Calculated properties

HSE06 hybrid DFT predicts that Sc6YBiO12 [R-3] has a theoretical min. direct gap of 4.084 eV. AM05+U predicts that rhombohedral Cd₃ZnSTe₃ [R3m] (biaxial ε∥ = +3%, (112̄0) plane) (remark: doubtful: the gap is so narrow that the bands may be crossed or inverted) has a theoretical min. direct gap of 0.056 eV. DFT (PBEsol) gives orthorhombic silver tetrathiophosphate [Pmn2₁] (biaxial ε∥ = +0.5%, (001) plane) a theoretical min. direct gap of 0.980 eV. As measured, unstrained Ag3PS4 (Pmn21) has an optical gap of 2.43 eV (at room temperature, by diffuse reflectance). SCAN0 gives tetragonal Ca₂SeH₂ [I4/mmm] a theoretical min. direct gap of 4.272 eV. HSE06 hybrid DFT predicts that monoclinic ZnCdSn₂P₂As₂ [C2] (uniaxially strained by +3% along [001]) has a theoretical min. direct gap of 0.792 eV, an energy relative to the unstrained structure of 4.259 meV per atom and a uniaxial stress (+ tensile, − compressive) of 1.845 GPa. optB88-vdW gives Sr2SeH2 [I4/mmm] a theoretical min. direct gap of 2.420 eV. HSE06+D3(BJ) gives rhombohedral AlGaSnI₆ [R3] (+1% [11̄00] uniaxial strain, lateral dimensions fixed) a theoretical min. direct gap of 2.829 eV, an energy relative to the unstrained structure of 0.323 meV per atom and a uniaxial stress (+ tensile, − compressive) of 0.262 GPa. mTASK gives tetragonal diarsenic trioxide [P4̄2₁c] a theoretical min. direct gap of 4.773 eV. When As2O3 (monoclinic, P21/c) is measured, the band gap is 4.0 eV. r²SCAN+rVV10 gives Hf2TiS4Se2 [P3m1] a theoretical min. direct gap of 0.458 eV. HSE03 gives chalcopyrite BeGeN₂ (ε_biax = +2.4% in the (001) plane, all other strains zero) a theoretical min. direct gap of 4.154 eV. In the lab, unstrained BeGeN2 (Pmc21) shows a band gap of 4.9 eV (powder, diffuse reflectance). HSE06 hybrid DFT predicts that cubic ordered Ge₀.₁₂₅Si₀.₈₇₅C [F4̄3m] has a theoretical min. direct gap of 2.307 eV. HSE06 hybrid DFT predicts that rhombohedral LiLaTe₂ [R3̄m] has a theoretical min. direct gap of 2.635 eV. HSE03+SOC predicts that tetragonal ordered Rb₂S₀.₅Se₀.₅ [P4/mmm] (biaxial ε∥ = +1%, (001) plane) has a theoretical min. direct gap of 2.488 eV, an energy relative to the unstrained structure of 0.800 meV per atom and a direction-averaged in-plane stress σip (positive for tension) of 0.306 GPa. r2SCAN meta-GGA gives tetragonal RbMgP [P4/nmm] (using the KMgP cell parameters) a theoretical min. direct gap of 2.159 eV. HISS predicts that Na2TaNbO6 [Imm2] has a theoretical min. direct gap of 4.402 eV. HSE06 hybrid DFT predicts that orthorhombic rubidium iodate [Pmn2₁] has a theoretical min. direct gap of 3.352 eV and a median photon energy hν for optical transitions of 7.980 eV. When RbIO3 (R3m) is measured, the band gap is 4.0 eV (powder). HSE06 hybrid DFT gives SrZrSi2O7 [C2] a theoretical min. direct gap of 6.605 eV. HSE06 hybrid DFT predicts that MgZnO2 [P-6m2] has a theoretical min. direct gap of 3.792 eV. Experiment gives MgZnO2 (alloy, P63mc) a band gap of 4.5 eV (film). HSE06 hybrid DFT predicts that trigonal Be₃Zn₃SeTe₅ [P3m1] has a theoretical min. direct gap of 1.944 eV. evGW0@r²SCAN predicts that rhombohedral Y₂In₂GaN₅ [R3̄m] (biaxial ε∥ = -1.5%, (101̄0) plane) has a theoretical min. direct gap of 2.244 eV. HSE06 hybrid DFT predicts that tetragonal InGaAl₂N₄ [I4̄2m] has a theoretical min. direct gap of 3.137 eV. DFT-LDA predicts that tetragonal GaB₂As₂Sb [I4̄m2] (remark: doubtful: the gap is so narrow that the bands may be crossed or inverted) has a theoretical min. direct gap of 0.140 eV. DFT (PBEsol) predicts that Ga2S3 [Fddd] has a theoretical min. direct gap of 0.726 eV. As measured, Ga2S3 (Cc) has a band gap of 2.8 eV. HSE06 hybrid DFT gives tetragonal Sr₄SbTe₂Cl [I4/mmm] a theoretical min. direct gap of 1.805 eV. rMGGAC predicts that monoclinic Pb₂SnCdSe₄ [Pm] (using the Pb₂SnZnSe₄ cell parameters) has a theoretical min. direct gap of 1.839 eV. LAK predicts that Ge [P43212] (+3% biaxial strain in the (001) plane) has a theoretical min. direct gap of 0.399 eV. LDA+U predicts that hexagonal calcium zinc oxysulfide [P6₃mc] (+1.5% [112̄0] uniaxial strain, lateral dimensions fixed) has a theoretical min. direct gap of 2.642 eV. When unstrained CaZnOS (P63mc) is measured, the band gap is 4.27 eV (powder, diffuse reflectance). HSE06 hybrid DFT predicts that orthorhombic magnesium aluminum oxide [Cmcm] has a theoretical min. direct gap of 7.126 eV. HSE06 hybrid DFT predicts that tetragonal ordered Mg₀.₅Hg₀.₅Te [P4̄m2] (biaxial ε∥ = -1%, (001) plane) has a theoretical min. direct gap of 1.373 eV, an energy relative to the unstrained structure of 0.908 meV per atom and a direction-averaged in-plane stress σip (positive for tension) of -0.423 GPa. GLLB-SC gives rhombohedral Cd₂HfSnO₆ [R3] (biaxial ε∥ = +3%, (0001) plane) a theoretical min. direct gap of 3.635 eV. DD-RSH-CAM gives monoclinic hafnium disulphide [P2₁/c] a theoretical min. direct gap of 2.044 eV. evGW0@r²SCAN predicts that tetragonal rubidium hexabromotitanate(IV) [I4/m] has a theoretical min. direct gap of 4.226 eV.